DFT results

| Crystal | Symmetry | System | Method | Remark | Result | expt. |
|---|---|---|---|---|---|---|
| hawleyite (cadmium monosulfide) | - | - | r2SCAN+rVV10 | - | net magnetization 0.00 μB/atom | - |
| Si3O6I | C2/m, no. 12 | gap: G0W0, wavelength: 589, thickness: 500 | r2SCAN with independent particles and G0W0's gap, where absorption reaches 1 per μm | by direct transitions alone, 0.10 eV above the indirect gap | E(α = 1 μm⁻¹) 4.61 eV | - |
| Ag2ZnGeTe4 | I-4, no. 82 | temperature: 300 | r2SCAN+rVV10 | - | c-axis lattice thermal conductivity at 300 K from the Boltzmann transport equation with r2SCAN 1.15 W/mK | - |
| MgSc5O8 | R-3m, no. 166 | - | DFT-r2SCAN | - | ρph(300 K) along the best-conducting direction (r2SCAN) 72.27 μΩ-cm; r2SCAN electrical resistivity anisotropy ratio (max/min) 1.03; Ziman resistivity ρe-ph at T = 77 K (r²SCAN) 4.37 μΩ-cm; r2SCAN phonon-limited TCR at 300 K 0.462 % per K; τ_Drude (300 K, r2SCAN) 12.6 fs; r2SCAN plasma frequency 2.30 eV | - |
| MgGaSiAs3 | C2221, no. 20 | - | DFT-HSE06 | - | computed minimum vertical gap between the valence and conduction bands 1.71 eV | - |
| Zn2HfSe4 | I-4, no. 82 | - | DFT-r2SCAN | - | ε_elec from r2SCAN 6.34 | - |
| LaBe2B2O6F | Pmn21, no. 31 | - | HSE06 with spin-orbit coupling | - | computed energy gap 7.11 eV | - |
| CaCoAl4As2 | R-3m, no. 166 | spin-orbit: if heavy | DFT-r2SCAN | - | r2SCAN resistivity of a square wire of width 8 nm at 300 K, including any spin-orbit correction 39.9 μΩ-cm | - |
| CaIr4Sn2Sb10 | P1, no. 1 | - | DFT-r2SCAN | - | G 60 GPa; modulus of elasticity 152 GPa | - |
| ThCoSi | P63/mmc | - | DFT-r2SCAN | - | computed energy gap 0.00 eV | - |
| NaInTe2 | Ibam, no. 72 | - | r2SCAN+rVV10 | - | mean atomic volume 30.9 A^3/atom | NaInTe2 (I4/mcm): volume 31.53 Å³/atom (diffraction) |
| TiSiTe | P4/nmm, no. 129 | spin-orbit: if heavy | Ziman's formula (on r2SCAN's electron-phonon coupling, with PBEsol's spin-orbit correction) | - | phonon-limited TCR at 300 K (r2SCAN, including any SOC correction) 0.406 % per K | - |
| LiRuO2 | Fd-3m | - | SCAN | - | ρ 6.36 g cm⁻³; DOS(EF) 0.24 per eV per atom | - |
| CsRbHfWB2O9 | Cc, no. 9 | - | DFT-r2SCAN | without LO-TO splitting | highest Γ-point phonon frequency 1359 cm-1 | - |
| Al6TeO12 | R-3, no. 148 | - | DFT-r2SCAN | - | G 167 GPa; modulus of elasticity 409 GPa | - |
| columbium carbide | P63/mmc, no. 194 | (10-11) surface | DFT-r2SCAN | - | surface energy σ 2.39 J m⁻² | NbC (Fm-3m): mean surface energy 2.35 J/m² |
| NiGeS | Pca21, no. 29 | - | Boltzmann equation in r2SCAN+rVV10 | - | r2SCAN BTE coherent share of κ_lat at 300 K 1.00 %; κph anisotropy ratio (max/min, 300 K, r2SCAN-BTE) 1.17; worst-direction phonon thermal conductivity kph at 300 K (Boltzmann transport, r2SCAN) 16.26 W/mK; ⟨Γ/ω⟩ (phonon BTE, r2SCAN, 300 K) 0.40 %; average lattice thermal conductivity at 300 K from the Boltzmann transport equation with r2SCAN 17.39 W/mK | - |
| HgCd4O5 | I4/m | - | DFT-r2SCAN | - | rms electron velocity at the Fermi level 2.70 10⁵ m/s; ωp,a 1.02 eV; plasma frequency ωp along b 1.02 eV; c-axis plasma energy ħω_p 1.20 eV | - |
| LaFe6Pd2TlSb24 | R-3, no. 148 | temperature: 300 | DFT-r2SCAN | - | c-axis lattice thermal conductivity at 300 K from the Boltzmann transport equation with r2SCAN 2.33 W/mK | - |
| LiFeRhSi3 | P-3m1, no. 164 | - | DFT-r2SCAN | - | bulk elastic modulus 130 GPa | - |
| Tl5SrTiVS8 | P21212 | (012) surface | r2SCAN+rVV10 | - | surface energy σ 0.32 J m⁻² | - |
| CsHgSb | Pbca, no. 61 | - | DFT-r2SCAN | - | G 10 GPa; modulus of elasticity 24 GPa | - |
| KNdO2 | P63/mmc | - | a learned potential, harmonic, on a structure that the potential relaxed and DFT didn't | - | lowest Γ-point optical phonon frequency from a machine-learned potential (negative if imaginary) 41 cm-1; highest Γ-point phonon frequency without LO-TO splitting (machine-learning potential) 467 cm-1; lowest cell-doubling zone-boundary phonon frequency (MLIP, imaginary modes shown as negative) 27 cm-1; MLIP minimum phonon frequency ω_min (negative if imaginary, otherwise 0) 0 cm-1; highest phonon wavenumber calculated with a machine-learning force field 503 cm-1; ⟨ωph⟩ (ML potential) 233 cm-1 | - |
| orthorhombic Gd2TiO5 | - | - | DFT-r2SCAN | without scattering by spins | BTE-calculated LTC along the a axis at 300 K using r2SCAN 5.25 W/mK; κ_lat,b (300 K, BTE, r2SCAN) 9.37 W/mK; c-axis lattice thermal conductivity at 300 K from the Boltzmann transport equation with r2SCAN 5.51 W/mK; average lattice thermal conductivity κL at 300 K without isotope scattering (Boltzmann transport equation, r2SCAN) 6.76 W/mK; max. principal κL (300 K, BTE, r2SCAN) 9.37 W/mK | - |
| MgCoCrO4 | Imma, no. 74 | temperature: 300 | Boltzmann equation in r2SCAN+U | without scattering by spins | average lattice thermal conductivity at 300 K (r2SCAN+U) 53.5 W/mK; lattice thermal conductivity along the least conductive direction at 300 K (BTE, r2SCAN+U) 52.58 W/mK; lattice thermal conductivity anisotropy κ_max/κ_min at 300 K (r2SCAN+U, BTE) 1.05 | - |
| V2CrMnSi | P212121, no. 19 | - | DFT-r2SCAN | - | mean atomic volume 13.2 A^3/atom | - |
| LaY(BF4)6 | R-3, no. 148 | - | DFT-HSE06 | - | computed minimum vertical gap between the valence and conduction bands 9.42 eV; computed band gap in the presence of spin-orbit coupling 9.38 eV | - |
| Li2NiSi2 | I41/amd, no. 141 | - | DFT-HSE06 | - | mean atomic volume 16.2 A^3/atom | - |
| Nb2RuB2 | P4/mnc, no. 128 | - | DFT-HSE06 | - | computed energy gap 0.00 eV | - |
| MgTa2O4 | Pbcn, no. 60 | - | DFT-r2SCAN | - | mean atomic volume 11.1 A^3/atom | - |
| ordered Hg0.75Cd1.25AsBr | Pmm2, no. 25 | - | r2SCAN+rVV10 | - | heavier-carrier mean m* 0.55 m0 | - |
| Dy2YPbB | P4/mmm, no. 123 | (101) surface | DFT-r2SCAN | - | work function Φ 2.31 eV | - |